Calculated properties

Calculations on Sr₅TaSb₃O₁₅ (P3m1, #156) with r²SCAN yield a unit-cell edge length a of 5.664 angstrom, a c of 11.54 angstrom, a D_calc of 6.342 g/cm^3 and an average nearest-neighbor distance ⟨dNN⟩ of 2.057 angstrom. With GGA-PBEsol, we obtain for UFe2Si2 (I4/mmm) (+0.75% biaxial strain in the (001) plane) a unit-cell edge length a of 3.933 angstrom, a c of 9.107 angstrom, a D_calc of 9.570 g/cm^3, an average nearest-neighbor distance ⟨dNN⟩ of 2.400 angstrom, a min. U–1NN distance of 3.008 angstrom and a maximum distance from U to its first-shell neighbors of 3.365 angstrom. Experimentally, unstrained UFe2Si2 (ThCr2Si2 type, I4/mmm) has a = 3.951, c = 9.53 Å. With HSE, we obtain for BaGa₂B₂O₇ (Cmcm, #63) (-4.5% (001) biaxial strain) a unit-cell edge length a of 11.26 angstrom, a b-axis lattice constant of 8.309 angstrom, a c of 6.052 angstrom, a D_calc of 4.814 g/cm^3, an average nearest-neighbor distance ⟨dNN⟩ of 1.615 angstrom and a min. Ba–1NN distance of 2.594 angstrom. Experiment gives BaGa2B2O7 (Cmcm) a = 11.743, b = 8.708, c = 5.804 Å (diffraction, on the paper's own axes). With r²SCAN, we obtain for Ga₅AlP₃As₃ (P3m1, #156) a unit-cell edge length a of 3.934 angstrom, a c of 19.27 angstrom, a D_calc of 4.457 g/cm^3 and an average nearest-neighbor distance ⟨dNN⟩ of 2.394 angstrom. Calculations on Mn3FePt2Ni6 (Pmm2) with GGA-PBEsol yield a unit-cell edge length a of 3.572 angstrom, a b-axis lattice constant of 5.121 angstrom, a c of 7.750 angstrom, a D_calc of 11.28 g/cm^3 and an average nearest-neighbor distance ⟨dNN⟩ of 2.524 angstrom. With r2SCAN+D3(BJ), we obtain for C₉H₄Cl₃IO (P-1, #2) (pressure: 3 GPa) a unit-cell edge length a of 3.850 angstrom, a b-axis lattice constant of 9.811 angstrom, a c of 12.76 angstrom, a D_calc of 2.616 g/cm^3, an average nearest-neighbor distance ⟨dNN⟩ of 1.331 angstrom and a min. Cl–1NN distance of 1.712 angstrom. In experiments on C9H4Cl3IO (P-1), a = 4.266, b = 10.494, c = 13.381 Å (single crystal, 296 K, single-crystal X-ray diffraction, on the paper's own axes). Calculations on Hf₅Zn₃ (P4/mmm, #123) with r²SCAN yield a unit-cell edge length a of 3.228 angstrom, a c of 14.55 angstrom, a D_calc of 11.92 g/cm^3, an average nearest-neighbor distance ⟨dNN⟩ of 2.872 angstrom, a min. Zn–1NN distance of 2.847 angstrom and a maximum distance from Zn to its first-shell neighbors of 3.228 angstrom. With r²SCAN, we obtain for MnNi₅Cu₆ (Immm, #71) (pressure: 9 GPa) a unit-cell edge length a of 3.488 angstrom, a b-axis lattice constant of 7.036 angstrom, a c of 10.47 angstrom, a D_calc of 9.428 g/cm^3, an average nearest-neighbor distance ⟨dNN⟩ of 2.445 angstrom and a min. Ni–1NN distance of 2.437 angstrom.